Computed values

Crystal; Space group; Case; Method; Remark; Result; measured
AlH(CH3)I adsorbed on Al-terminated Al3Ta(110); -; -; detailed balance with unit sticking on rev-vdW-DF2; this method missed its lab check on binding energies; "log10 of the rate constant for desorption in s⁻¹ at 200 °C -4.2; log10 of the rate constant for desorption in s⁻¹ at 300 °C -0.4; log10 of the rate constant for desorption in s⁻¹ at 400 °C 2.2"; -
a-HfO₂ on a-Al₂O₃; -; "Al atom (bonded to 5 O at 1.79 to 2.19 Å; 1.7 Å from the defect's centre; 2.0 Å into the amorphous Al2O3 from the interface) at an O vacancy (charge +2; 0.3 Å into the amorphous Al2O3 from the interface) in a stack"; HSE06 hybrid DFT; "one small model of the interface; includes a wider rearrangement of the stack; atoms move off their sites; the defect has rebonded away from its first site"; net charge on Al from ground-state IAO population analysis 1.33 e; -
alpha-alumina; R3̄c; V_Al defect, charge +1, spin 1, about C1 symmetry, nucleus: O with 3 Al at 1.87 to 1.93 Å, with the most spin, mean of 2 alike; r²SCAN on HSE06 geometries; "the state is in doubt; in a test radical the isotropic part was over 25% off the all-electron value"; "a_iso(¹⁷O) -45.8 MHz; A_dip(¹⁷O) (A∥ = A_iso + 2A_dip) -55.6 MHz"; -
the aqueous equilibrium [Ti(OH)4(H2O)2] + C4H6O4 ⇌ [Ti(C4H5O4)(OH)3(H2O)] + 2 H2O; -; ligand, in any protonation state: succinate; ωB97M-V/SMD//B3LYP-D4 with 12 explicit outer waters; not checked against measurements, and ωB97M-V/SMD's mean absolute error on binding constants is 1.8 log units; "base-10 logarithm of the equilibrium constant at 25 °C 6.2; standard Gibbs free energy of reaction at 25 °C -35.3 kJ mol⁻¹"; -
V_O near the interfaces of a Hf₀.₅Zr₀.₅O₂/SiO₂ bilayer on Si(001); -; 0.8 Å into the amorphous SiO2 from interface 3, the second interface of SiO2 with Hf0.5Zr0.5O2, at a site bonded to 1 Hf + 1 Si + 1 Zr; HISS; "one site in one model; shallow levels aren't counted; the defect moves or rebonds away from this site"; "stable charge state q for EF = EV (Si) 2 e; stable charge state at the Si CBM 0.00 e"; -
NH2 adsorbed on Ru(0001) precovered with 1.9 chd per nm²; -; 1.59 nm² cell, chd: 1,3-cyclohexadiene; r²SCAN+rVV10//rev-vdW-DF2; "the same calculation in rev-vdW-DF2 missed its lab check on clean surfaces; the clean surface's cell may differ in width"; ΔΔE_ads vs. clean surface (positive = weaker binding) 0.21 eV; -
gas-phase dissociative ionization e⁻ + HfF2(NMe2) → HfF(NMe2) + F⁺ + 2 e⁻; -; -; r²SCAN-D4//ωB97X-D3(BJ); not checked against measurements; thermochemical threshold at 0 K 24.74 eV; -
monoclinic zirconia; P2₁/c; Cl_O defect, charge 0, spin 1/2, on the O site with 3 Zr at a mean 2.09 Å, about C1 symmetry, nucleus: Zr with 7 O at 2.06 to 2.30 Å, 3.3 Å from the atom with the most spin; HSE06 hybrid DFT; "hardly checked against measurements for such a metal; the orbital term is left out, and may be large; the isotropic part lacks core polarization"; b(⁹¹Zr) (axial hf coupling, A∥ = a + 2b) -0.71 MHz; -
amorphous HfO₂ surface bearing 6.7 OH groups per nm²; -; "tricarbonyl(trimethylenemethane)ruthenium adsorbed on a full inhibitor layer of trimethoxy(propyl)silane (bound by Si(nPr)(OMe)3 + H* → SiC5H13O2* + CH4O; 2.5 per nm²), less one molecule per cell,, 1.19 nm² supercell"; transition-state theory on HSE06-D3(BJ)//r²SCAN+rVV10; "not checked against measurements; one patch of a glass that a learned potential made; with estimated vibrations"; "Arrhenius Ea for molecular desorption at 250 °C 0.64 eV; log10 of the rate constant for non-dissociative desorption in s⁻¹ at 150 °C 9.9; log10 of the rate constant for non-dissociative desorption in s⁻¹ at 250 °C 11.4; log10 of the rate constant for non-dissociative desorption in s⁻¹ at 350 °C 12.4"; -
gas-phase dissociative ionization e⁻ + BH3(OMe2) → BH2(OMe2)⁺ + H + 2 e⁻; -; -; PBE0-D3(BJ)//ωB97X-D3(BJ); not checked against measurements; thermochemical threshold at 0 K 9.28 eV; -
SiHCl₃* → SiCl₃* + H* on the Si-terminated tetragonal WSi₂(112) surface; -; -; optB88-vdW//rev-vdW-DF2; the same calculation in rev-vdW-DF2 missed its lab check; "intrinsic activation energy of the surface step, from the adsorbed reactant 0.51 eV; apparent activation barrier, referenced to the gas-phase reactant 0.01 eV"; -
Pd₂YSi₂; I4/mmm; -; GGA-PBEsol; -; "unit-cell parameter a 4.0952 Å; lattice parameter c 9.9142 Å"; a = 4.128, c = 9.857 Å (powder, X-ray diffraction)
cubic diamond (carbon); -; Hᵢ-V_C, charge -1, C3v symmetry, local vibrational mode: the 2nd highest of 2, a bend or wag of H across its bond to C, 2-fold degenerate; r2SCAN meta-GGA; -; "harmonic vibrational frequency 1388 cm-1; ω_harm (reduced displacement set for functional comparison) 1393 cm-1"; -
gaseous butylphosphonic acid (BuPO3H2); -; O atom (bonded to P), isolated molecule; r²SCAN ΔSCF on r²SCAN+rVV10 geometries; -; "O 1s core ionization energy (vacuum-level reference, calibrated using one measured peak) 536.72 eV; O 1s XPS peak shift in binding energy, referenced to O with 2 bonded H neighbours in H₂O vapour -3.18 eV; O 1s initial-state shift vs. O bound to 2 H in H₂O(g) -1.37 eV; final-state relaxation contribution to the O 1s chemical shift from oxygen bonded to 2 hydrogen atoms in the free H₂O molecule -1.81 eV"; -
pristine Mo(110); -; methoxo(methyl)bis(methylcyclopentadienyl)hafnium adsorbed, 1.12 nm² supercell; r²SCAN+rVV10; "crowded by its periodic images; the adsorbed molecule has a nearly broken bond"; "closest Hf···Mo contact, Hf of the molecule to Mo of the surface 2.87 Å; closest O···Mo contact, O of the molecule to Mo of the surface 2.13 Å; closest C···Mo contact, C of the molecule to Mo of the surface 2.30 Å; percentage elongation of the most stretched Hf-C bond of the adsorbate 52 %; net Bader charge of the adsorbed molecule -0.99 e"; -
pristine Si(100) in the p(2×2) asymmetric-dimer structure; -; "band of the antisymmetric deformation of CH3 bonded to Si (mixed with the umbrella of CH3 bonded to N; 6 modes per cell) at the reacting site after the step SiMe3(NMe2) → SiMe3* + NMe2*, cell area 1.2 nm²"; GGA-PBEsol; "not checked against measurements; the product may have lower forms; rough, from few k-points"; IR intensity per cell summed over both in-plane directions 64 km/mol; -
unsaturated bond on a Si atom bonded to three N atoms, close to the interface of Si₃N₄ on the polar faces of GaN; -; 5.1 Å into the amorphous Si3N4 from interface 2, the N face, (000-1), of GaN against Si3N4, total charge 0, reaction: Si• + HF → Si-F + H; RPBE; "one path at one site in one model; a higher saddle may be missing; more than one step, with one saddle converged; not checked against measurements"; ETS relative to neutral DB + HF(g) 0.63 eV; -
gaseous FeCl3⁻; -; anion of: iron trichloride; ωB97M-V//ωB97X-D3(BJ); -; multiplicity of the most stable spin state 5; -
the gas-phase ion-pair formation e⁻ + InCl(NMe2)2 → In(NMe2)2⁺ + Cl⁻ + e⁻; -; -; PBE0-D3(BJ)//ωB97X-D3(BJ); "not checked against measurements; a ground state's spin is unsure"; thermochemical threshold at 0 K 6.82 eV; -
gas-phase dissociative electron attachment e⁻ + TiCl3(StBu) → TiCl2(StBu)⁻ + Cl; -; -; PBE0-D3(BJ)//ωB97X-D3(BJ); not checked against measurements; thermochemical threshold at 0 K 2.21 eV; -
tetragonal (P42/nmc) ZrO2 with La on 6.25% of the cation sites and Mo on 3.12% of the cation sites; -; stress-free, one quasi-random Zr29La2MoO64 cell; DFT-LDA; not checked against measurements; tr(ε∞)/3 5.62; -
interstitial H near the a-Al₂O₃/a-SiO₂ interface; -; host a-SiO₂, depth from interface 1: 5.1 Å, bonded neighbors: 1 O at q = +1, 1 Si at q = -1, Fermi level: VBM of a-Al₂O₃, reservoir: H₂ molecules; HSE06 hybrid DFT; "one site in one model; its depth differs with its charge; not checked against measurements"; "E_form(q = +1) -2.77 eV; E_form(q = -1) 4.70 eV"; -
CdCl₂(s); -; layered structure, space group R-3m, 1 formula unit per primitive cell; rev-vdW-DF2; -; "density 4.026 g cm⁻³; lattice constant a 3.866 Å; lattice constant c 17.527 Å; lowest Γ-point optical phonon wavenumber 124 cm-1"; -
2H-aluminum nitride; -; Pd_Al defect, neutral charge state, spin magnetic moment 3 μB; PBEsol (partly with r²SCAN force constants) + T-matrix; "not checked against measurements; leaves out scattering by the defect's spin or reorientation"; frequency of resonant phonon scattering 3.0 THz; -
amorphous InGaZnO4 (cooled at 3 K/ps); -; "Ga atom (bonded to 4 O; 2.38 Å from the defect) at interstitial H (charge -1; as H on metal; nearest metals Zn at 1.7 Å, In at 2.0 Å, Ga at 2.4 Å, Zn at 3.0 Å and Ga at 3.1 Å)"; HSE06 on r²SCAN geometries; "such values missed their lab check; a learned potential made the glass; usually not the lowest form at this charge"; ⁷¹Ga quadrupole coupling constant (C_Q) -20.9 MHz; -
one absorbed water molecule (undissociated or split into a hydroxyl pair) in an amorphous oxide with cation ratio In:Ga:Zn = 1:1:2; -; at a site beside a void where it rests at charge 0 as two hydroxyls, with O bonded to Zn at 1.92 Å, Zn at 2.08 Å, In at 2.35 Å, and O bonded to Ga at 1.83 Å, Zn at 1.97 Å, Fermi level at the conduction band minimum, against water vapour; HSE06 (relaxed in HSE06); "a learned potential made the glass; not checked against measurements, and a related check on crystals missed; without dispersion; one site in one model"; E_form, charge state 0 -1.42 eV; -
the reaction Mo((CH3)3CN)(N(CH3)2)2* → Mo(N(CH3)2)2* + (CH3)3CN* on Mo/N-terminated β-Mo2N(001); -; -; optB88-vdW//rev-vdW-DF2; "the same calculation in rev-vdW-DF2 missed its lab check; the program warned about an electronic state; the barrier may be too low, as DFT didn't follow the whole path"; intrinsic activation energy of the surface step, from the adsorbed reactant 0.92 eV; -
otherwise H-covered Si(001)-2×1, with one C atom just under the site; -; reaction Ge2H6(g) → GeH3* + GeH3* (dissociative adsorption) at the two atoms of one dimer (bare Si and bare Si), 2.36 nm² cell; transition-state theory on HSE06-D3(BJ)//r²SCAN+rVV10 with a ωB97M-V cluster correction; "r2SCAN+rVV10 missed its lab check on barriers; a lower path may exist"; "log₁₀ of the first-order rate constant for reaction from the adsorbed state, in s⁻¹, at 800 °C 8.3; log₁₀ of the first-order rate constant for reaction from the adsorbed state, in s⁻¹, at 1000 °C 8.9"; -
single Ga atom on S-deficient freestanding monolayer 1T-SnS₂, with a closest pair of S atoms removed from the top and bottom surfaces; -; -; RPBE on r²SCAN+rVV10 geometries; the same calculation in r2SCAN+rVV10 missed its lab check; "depth of the deepest binding site below the free-atom energy (positive if bound) 1.75 eV; ΔE_min (ref. adatom on pristine sheet) 0.10 eV"; -
gas-phase ion-pair formation e⁻ + IrMeCl3 → IrMeCl2⁺ + Cl⁻ + e⁻; -; -; CCSD(T)//ωB97X-D3(BJ); "not checked against measurements; a ground state's spin is unsure"; thermochemical threshold at 0 K 8.15 eV; -
HCOOH* → COOH* + H* on W(110); -; -; rev-vdW-DF2; not checked against measurements; reaction energy with each species adsorbed separately -0.42 eV; -
amorphous phase of In-Ga-Zn-O with 1:4:1 cation stoichiometry; -; "O atom (bonded to 2 In and 1 Ga; 2.62 Å from the defect) at an O vacancy holding one H (charge -1; as H on metal; the missing O was bonded to 1 In and 2 Ga; nearest metals Ga at 1.4 Å, In at 1.9 Å, Ga at 2.1 Å, In at 3.4 Å and Ga at 3.5 Å)"; LAK on r²SCAN geometries; "such values missed their lab check; a learned potential made the glass; metals trap two of the electrons, and in HSE06 such forms are almost never as stable as charge +1"; oxygen-17 quadrupolar coupling C_Q 4.76 MHz; -